DFT results

Compound & Symmetry & Case & experimental value & Functional & Remark & Result \\
\hline
Ga2O3 & R-3 & on the lattice of Al2O3 & unstrained Ga2O3 (β, C2/m): smallest direct gap = 4.9 eV (ARPES) & DFT-HSE06 & - & calculated lowest direct band-gap energy E$_{dir}$ 6.101 eV \\
Ag$_2$Mn & P4/nmm & lattice parameters set to TiAg$_2$ values & - & DFT-r2SCAN & - & calculated energy band gap 0.00 eV \\
TaSn$_3$C & Pm-3m & - & - & SevenNet-l3i5 (machine-learned potential) & - & mean atomic volume 20.5 Å³/atom \\
magnesium silver antimonide & P6$_3$mc & - & - & DFT-HSE06 & doubtful: it includes the strain energy of another functional's geometry & E$_{form}$ -0.25 eV/atom \\
double perovskite strontium aluminum niobate & - & +2% (001) biaxial strain & - & DFT-PBEsol & - & mean atomic volume 12.0 Å³/atom \\
AuBa$_2$As & R-3m & - & - & DFT-HSE06 & doubtful: it includes the strain energy of another functional's geometry & energy difference ΔE with respect to the Fm-3m phase 27.41 meV/atom \\
ScN & P-6m2 & - & ScN (rock-salt, Fm-3m): smallest direct gap = 2.1 eV & MS-B86bl & - & calculated lowest direct band-gap energy E$_{dir}$ 0.166 eV \\
TiWSe$_3$Te & P3m1 & (0001) biaxial strain, ε$_∥$ = -4.5%, ε$_⊥$ = 0 & - & rVV10 & - & lowest zone-center optical phonon frequency (negative if imaginary) 17.40 cm⁻¹ \\
CrNiF$_6$ & R-3 & - & - & DFT-PBEsol & - & largest local magnetic moment (spin contribution) 1.771 μ_B \\
rhombohedral LaGaO3 & R-3c & -1% uniaxial strain along [0001] & unstrained LaGaO3 (R-3c): a = 5.543, c = 13.433 Å (diffraction); unstrained LaGaO3 (perovskite, Pnma): density = 7.208 g/cm³ (from unit-cell volume) & DFT-r2SCAN & - & cell parameter a 5.553 Å; c-axis lattice parameter 13.22 Å; crystal density 7.242 g cm⁻³; average nearest-neighbour interatomic distance 2.066 Å; minimum first-shell coordination distance d$_{min}$ of Ga 1.977 Å; maximum first-shell bond length around gallium 1.977 Å \\
inverse perovskite InSc$_3$N & - & - & a = 4.448 Å (diffraction) & DFT-r2SCAN & - & cell parameter a 4.455 Å; crystal density 4.954 g cm⁻³; average nearest-neighbour interatomic distance 2.412 Å \\
CdZn3Se2Te2 & Cm & - & - & DFT (LDA) & - & mean atomic volume 26.4 Å³/atom \\
BiKSe$_2$ & R3m & 4.5 GPa & - & DFT-r2SCAN & - & relative change in volume ΔV/V$_0$ -9.545 % \\
Zn$_5$CdS$_6$ & Pmm2 & - & - & PET-OMAD-S (machine-learned potential) & - & mean atomic volume 20.0 Å³/atom \\
Nb4Rh4Sn3Sb & P-43m & +1% biaxial strain in the (111) plane & - & DFT-r2SCAN & without LO-TO splitting & highest Γ-point phonon frequency 219 cm⁻¹ \\
Zr6Si2P & P-62m & - & - & DFT-PBEsol & - & mean atomic volume 18.8 Å³/atom \\